Crystal  Symmetry  Theory  Remark  Result  measured
ZnHfRuO6  P321  DFT-r2SCAN  -  ΔHf -1.95 eV atom⁻¹  -
MnCrO3  Cc  r²SCAN+U  the magnetic order is undecided  largest site-resolved magnetic moment 3.32 μ_B; magnetization 0.23 T; energy advantage of parallel spin alignment over the best alternative arrangement -16.7 meV per magnetic atom  -
Li2Co  R-3m  DFT-r2SCAN  -  density 3.08 g/cm3; signed distance to the hull of all other phases (positive above) 174 meV per atom; E_coh per atom 2.45 eV atom⁻¹; total density of states (TDOS) at EF 0.41 per eV per atom  -
Ni3Bi2S2  P1  r²SCAN+rVV10  -  atomic volume 18.6 Å3/atom  Ni3Bi2S2 (C2/m): volume = 18.28 Å³/atom (diffraction)
CdCo3S4  P3m1  r²SCAN+rVV10  -  largest site-resolved magnetic moment 2.27 μ_B; magnetization 0.00 T; energy advantage of parallel spin alignment over the best alternative arrangement -140 meV per magnetic atom  -
Ni7Fe10O24  C2/m  DFT-r2SCAN  -  bulk modulus 185 GPa  -
keutschite (AgCu2AsS4)  -  derived from AFQMC on cohesion (with the RPA's size correction)  -  correlation contribution to E_coh 1.98 eV atom⁻¹  -
Ag11Mg11Fe3AlO3F39  P1  DFT-r2SCAN  -  noncollinear stabilization energy relative to the most stable collinear configuration 21.3 meV per magnetic atom; non-collinear energy gain ΔE at fixed cell and atomic positions 16.8 meV per magnetic atom; energy gain of noncoplanar order over the lowest coplanar or collinear state 0.0 meV per magnetic atom; energy lowering from the trial's own spin structure to the most stable one found, whether collinear or non-collinear 21.3 meV per magnetic atom; angle between the nearest non-collinear spins 121 degrees; energy of the FM state above the lowest magnetic order (collinear or noncollinear) 338 meV per magnetic atom  -
BiSnF5  P2_1/c  r²SCAN+rVV10  -  density 6.73 g/cm3; signed distance to the hull of all other phases (positive above) 18 meV per atom; E_coh per atom 4.05 eV atom⁻¹  -
Fe2MoO6  Cc  r²SCAN+U  -  ΔHf -1.74 eV atom⁻¹  -
BaCuZnF7  P2_1/m  DFT-r2SCAN  -  calculated minimum direct band gap 1.73 eV  -
NaCa3RuO6  R-3c  DFT-r2SCAN  -  bulk modulus 113 GPa  -